Within optB88-vdW, Ti3PbO (titanium lead oxide) in Pm-3m, cubic is found to have a near-Fermi-level density of states (DOS, window half-width ≈ 0.2 eV) of 1.137 states/eV per atom, a spin polarization ratio near the Fermi energy of -11.79 % and a largest on-site spin moment of 0.701 Bohr magnetons. Within TPSSh, Cu6SnWSe8 (copper tin tungsten selenide) in F-43m, cubic is found to have a calculated Eg^dir of 0.851 eV. Within EV93, AgLiWO4 (silver lithium tungsten oxide) in C2, monoclinic (C2 site ordering) is found to have a directional harmonic mean hole mass ⟨1/mh*⟩⁻¹ of 4.242 mₑ. Within WC, TcAgF6 (technetium silver fluoride) in R-3, rhombohedral is found to have a formation energy per atom of -1.85 eV/atom. Within HSE06, Mg2 N3 P1 in Cmc21, orthorhombic (under uniaxial strain of +0.75% in the [001] direction) is found to have a calculated band gap Eg of 5.12 eV. Measurements on unstrained Mg2 N3 P1 (Cmc21) find a band gap of 5.0 eV (powder, diffuse reflectance). Pb2ZnWO6 (lead zinc tungsten oxide) in I4/m, tetragonal (at 6 gigapascals) was studied in HSE06, where its V/N equals 12.4 Å³/atom. Ge1 O4 Zr1 in Cmmm, orthorhombic was studied in SevenNet-0+D3(BJ) (machine-learned potential), where its GH equals 98.04 GPa, its Young's modulus (Voigt–Reuss–Hill average) equals 253.6 GPa, its isotropic Poisson ratio (VRH) equals 0.294, its polycrystalline P-wave velocity equals 7.761 km/s, its vt (polycrystal) equals 4.196 km/s and its Debye temperature (elastic) equals 620.8 K. Within PET-MAD-S 1.6 (machine-learned potential), SrCaZnP2 (strontium calcium zinc phosphide) in Cmc21, orthorhombic is found to have a V/N of 23.2 Å³/atom. W3MoSi2 (tungsten molybdenum silicide) in Fmm2, orthorhombic was studied in BEEF-vdW, where its V/N equals 14.7 Å³/atom. N in Immm, orthorhombic (at 4.5 gigapascals) was studied in r2SCAN+D3(BJ) (remark: doubtful), where its directional harmonic mean hole mass ⟨1/mh*⟩⁻¹ equals 3.008 mₑ. Hf3O5 (hafnium oxide) in C2/c, monoclinic (cell parameters taken from Ti3O5) was studied in WC (remark: doubtful: the average over energy may be far from the value at the Fermi level itself, and can even change the other way), where its near-Fermi-level density of states (DOS, window half-width ≈ 0.4 eV) equals 0.273 states/eV per atom. NbTe2 in P-6m2 (-2% uniaxial strain along [1-100]) was studied in rVV10, where its V/N equals 27.5 Å³/atom. In experiments on unstrained NbTe2 (C2/m), the volume is 26.20 Å³/atom (diffraction). Fe2Al3Ga intermetallic in C2, monoclinic was studied in PBEsol, where its lowest optical-branch frequency at the BZ center (negative for an imaginary mode) equals 111.8 1/cm. MgBiSeS in R3m was studied in LDA, where its near-Fermi-level density of states (DOS, window half-width ≈ 0.2 eV) equals 0.338 states/eV per atom and its mean carrier speed at the Fermi energy equals 5.754 10⁵ m/s. Within r2SCAN, Ba6Pt5O15 (barium platinum oxide) in R32, rhombohedral is found to have a formation energy per atom of -1.75 eV/atom. Rh8Ge (rhodium germanide) in I4/mmm, tetragonal was studied in PET-OMat-S (machine-learned potential), where its V/N equals 14.1 Å³/atom.